Simulation summary

Crystal	Symmetry	System	Theory	Remark	Result	experiment
ordered Sn0.25Ge0.75Te	R-3m	(10-10) in-plane biaxial strain of +2.4%	GGA-PBEsol	-	volume 27.8 Å³ per atom	-
zirconium titanium tin telluride ZrTiSn2Te8	P2/m	-	GGA-PBE	-	density of states within about 0.4 eV of the Fermi level 0.551 states/eV per atom	-
2H-GaSb	-	under uniaxial strain of -0.5% in the [0001] direction	MACE-MPA-0+D3(BJ) (machine-learned potential)	without LO-TO splitting	top optical phonon 215 cm⁻¹	GaSb (F-43m): highest zone-centre phonon = 226 cm⁻¹ (by Raman scattering, on a bulk sample)
tetragonal BaTiO3	-	+1.5% (001) biaxial strain, out-of-plane dimension fixed	PET-OMAD-S (machine-learned potential)	-	energy relative to the unstrained cell 6.667 meV/atom; mean in-plane stress, positive in tension 5.375 GPa	-
alpha-Ta	-	(110) in-plane biaxial strain of +1.5%	r²SCAN	doubtful	energy relative to the unstrained cell 6.046 meV/atom	-
magnesium zirconium oxide MgZr2O5	Cmcm	(001) in-plane biaxial strain of +1.5%	rigid-ion Morse (force field)	-	energy relative to the unstrained cell 7.470 meV/atom; mean in-plane stress, positive in tension 5.594 GPa	-
half-Heusler TaFeSb	-	-	r²SCAN	-	bulk modulus 188 GPa	-
double perovskite Ba2MnMoO6	-	-	PBE+U	-	largest spin moment on one atom 4.580 μB	ordered moment = 4.04 μB (cubic rock-salt-ordered double perovskite, powder, for Mn, neutron diffraction)
Ir-Au-Ag compound IrAuAg2	Pmm2	-	optB88-vdW	-	density of states within about 0.2 eV of the Fermi level 0.681 states/eV per atom	-
manganese gallium aluminum boride Mn4GaAlB4	C2/m	(010) in-plane biaxial strain of +0.5%	GGA-PBEsol	-	density of states within about 0.2 eV of the Fermi level 0.581 states/eV per atom; spin polarisation near the Fermi level 30.03 %; largest spin moment on one atom 0.459 μB	-
tantalum niobium vanadium oxide TaNb2VO10	Pm	-	GGA-PBE	-	volume 13.6 Å³ per atom	-
α-quartz SiO2	P3221	+1.6% biaxial strain in the (0001) plane	GGA-PBEsol	-	volume 12.4 Å³ per atom	unstrained SiO2 (P3121): volume = 12.62 Å³/atom (diffraction)
NaBiHfTiO6	F-43m	-	MACE-MPA-0 (machine-learned potential)	-	volume 12.8 Å³ per atom	-
Ag2ZnTiO4	P-3m1	-	MACE-MPA-0 (machine-learned potential)	-	volume 12.8 Å³ per atom	-
yttrium scandium indium nitride YSc4InN6	Cm	shear strain of +2.4% between the [010] and [001] directions	r²SCAN	-	calculated band gap 1.02 eV	-
tin oxide SnO	-	2D sheet, strained -0.5% along both in-plane axes	HSE	-	ionization potential 5.93 eV	-
molybdenum rhenium selenide MoReSe4	-	2D sheet, +1.5% uniaxial strain along the shortest lattice vector	PET-MAD-S 1.6 (machine-learned potential)	-	energy relative to the unstrained cell 0.961 meV/atom; uniaxial stress, positive in tension 0.631 N/m	-
Fe-Pt-Au compound Fe6PtAu	P4/mmm	-	EAM (force field)	-	volume 12.4 Å³ per atom	-
In2Al2PAs3	Pmm2	keeping the In2Al2PSb3 lattice	GGA-PBEsol	-	calculated band gap 0.00 eV	-
D023 HfAl3	I4/mmm	(110) in-plane biaxial strain of +3%	PET-OMat-S (machine-learned potential)	-	volume 18.0 Å³ per atom	-
Sb4N3F3	C2/m	-	GGA-PBEsol	-	shortest distance from N to its first shell of neighbours 2.093 Å; longest distance from N to its first shell of neighbours 3.026 Å	-
sodium cadmium telluride Na2Cd3Te4	P-43m	pressurized to 1.5 GPa	HSE06@PBE	-	calculated smallest direct gap 1.797 eV	-
palladium platinum telluride PdPtTe2	P-3m1	-	SevenNet-0 (machine-learned potential)	without LO-TO splitting	top optical phonon 105 cm⁻¹	-
hafnium platinum silicide HfPtSi	F-43m	(110) in-plane biaxial strain of +2%	GGA-PBE	-	lowest optical phonon at the zone centre (negative if imaginary) 165.2 cm⁻¹; mean electronic relative permittivity 16.04; long-wavelength refractive index (mean over directions) 4.005	-